Simulation summary

- GdGa2AlO6 (Cm): DFT (PBEsol) maximum atom-resolved spin moment 6.777 Bohr magnetons
- Sn$_2$GeSi (Pmm2), under uniaxial strain of -1% in the [001] direction: DFT-LDA (remark: doubtful) average DOS within approximately ±0.2 eV of the Fermi level 0.080 states/eV per atom
- vacancy-ordered double perovskite Rb2TeCl6 (Fm-3m), -1.2% biaxial strain in the (001) plane: DFT-LDA (remark: doubtful) harmonic average of the effective mass of holes over crystal directions 1.262 m_0
- Mo$_2$Sn$_2$Se$_3$Te$_5$ (P3m1): DFT (PBE) (remark: doubtful: it includes the strain energy of another functional's geometry) heat of formation -0.12 eV atom⁻¹
- RbYCr2O6 (P4/mmm), spins alternating (100) planes: HSE06 hybrid DFT maximum atom-resolved spin moment 1.790 Bohr magnetons
- 1T-PdTe$_2$, -2% (0001) biaxial strain: DFT (PBE) average DOS within approximately ±0.2 eV of the Fermi level 0.513 states/eV per atom, strain energy 7.064 meV atom⁻¹, average in-plane stress (tensile positive) -2.243 GPa
- B$_3$NP$_2$ (Imm2), +3% (100) biaxial strain: GFN1-xTB (tight binding) volume 10.2 Å^3/atom
- FeNaO$_2$ (C2/m), +0.5% (100) biaxial strain: SCAN maximum atom-resolved spin moment 4.087 Bohr magnetons; vs experiment: unstrained FeNaO2 (β, Pna21): ordered moment 4.2 μB (for Fe, 290 K)
- α-Si$_3$N$_4$, +0.8% (11$\bar{2}$0) biaxial strain: DFT (PBE) volume 10.8 Å^3/atom; vs experiment: unstrained Si3N4 (P31c): volume 10.49 Å³/atom (diffraction)
- orthorhombic GeS, +1.2% (100) biaxial strain: rev-vdW-DF2 harmonic average of the effective mass of holes over crystal directions 0.487 m_0, strain energy 1.618 meV atom⁻¹, average in-plane stress (tensile positive) 1.147 GPa; vs experiment: unstrained GeS (orthorhombic layered, Pnma): hole mass 1.59 m_e (along b, 77 K, ARPES)
- Al4PAsSb2 (R3m): PBE+D3(BJ) harmonic average of the effective mass of holes over crystal directions 0.248 m_0
- Ti$_2$BiNaO$_6$ (P4mm), +1.5% (001) biaxial strain: SevenNet-l3i5+D3(BJ) (machine-learned potential) strain energy 2.194 meV atom⁻¹, average in-plane stress (tensile positive) 2.058 GPa
- GaP: TPSS volume 20.6 Å^3/atom; vs experiment: volume 20.24 Å³/atom (diffraction)
- TiTaSi$_2$ (Cmmm): r2SCAN meta-GGA (remark: doubtful) Fermi-surface average of v$_F$ 5.160 10⁵ m/s
- Ga4Te2SeS, sheet, -2% uniaxial strain along a shortest lattice vector: HSE06@PBE calculated min. direct gap 2.176 eV
- V$_2$Ti$_7$Na$_2$O$_{19}$ (C2/m): PBE+U volume 11.9 Å^3/atom
- Ga$_2$InGdO$_6$ (Cm): MACE-MPA-0 (machine-learned potential) (remark: without LO-TO splitting) highest phonon wavenumber at q = 0 (without LO–TO splitting) 639 cm⁻¹
- PbSi$_5$ (P3m1): MS2 heat of formation 0.28 eV atom⁻¹
- PtZrS$_2$Se$_2$, atomically thin sheet: r2SCAN meta-GGA average nearest-neighbor distance ⟨d$_{NN}$⟩ 2.470 Å, vertical distance between the top and bottom atoms 3.187 Å, lattice constant a 3.675 Å, b-axis lattice constant 6.104 Å, avg. NN distance at the Zr site (6 neighbors) 2.631 Å
- Pb$_6$OTe$_5$ (C2/m): DFT (PBE) volume 33.1 Å^3/atom
- Hg2Sb2Te5 (P3m1), P3m1 order with 29% unlike pairs: DFT (PBEsol) volume 29.2 Å^3/atom
- WGe$_2$SiO$_8$ (Immm), +2.4% (001) biaxial strain: DFT (PBE) largest O–ligand distance in the first coordination shell 2.043 Å, strain perpendicular to the (001) plane -0.727 %
- Ti2MnFe (P4/mmm): PET-OMat-S (machine-learned potential) G$_{VRH}$ 74.16 GPa, Young's modulus (Voigt–Reuss–Hill average) 194.7 GPa, C$_{11}$ 315.8 GPa, C$_{12}$ 105.3 GPa, C$_{13}$ 100.5 GPa, C$_{33}$ 317.2 GPa
- TiZrPb$_2$O$_6$ (Pmm2), space group Pmm2 prior to optimization: DFT (PBEsol) heat of formation -2.47 eV atom⁻¹
- L12 Al$_3$Ti: DFT (PBEsol) average DOS within approximately ±0.2 eV of the Fermi level 0.579 states/eV per atom, Fermi-surface average of v$_F$ 5.227 10⁵ m/s
- SnCs$_2$Br$_3$I$_3$ (Fmm2), +1.2% (100) biaxial strain: DFT (PBE) volume 44.9 Å^3/atom
- RbOH (Cmcm): PBE0@PBE calculated min. direct gap 5.409 eV
- Al$_2$LuLaO$_6$ (I$\bar{4}$2m): DFT (PBE) m$_e$* 0.77 m_0
- SnTiSe4, sheet: DFT-LDA average DOS within approximately ±0.2 eV of the Fermi level 0.209 states/eV per atom
- Mg$_4$S$_3$Te (Cm), under 4 GPa: DFT (PBE) (remark: doubtful) harmonic average of the effective mass of holes over crystal directions 0.604 m_0
- SnGe$_7$Si$_4$ (Cm): r2SCAN meta-GGA (remark: doubtful: the gap is so narrow that the bands may be inverted) m$_e$* 0.19 m_0
- Ta$_4$HfC$_5$ (C2/m): PET-MAD-S 1.6 (machine-learned potential) G$_{VRH}$ 144.1 GPa, Young's modulus (Voigt–Reuss–Hill average) 362.2 GPa; vs experiment: Ta4HfC5 (Fm-3m): Young's modulus 459 GPa (ceramic, hot-pressed, 6.6% porosity)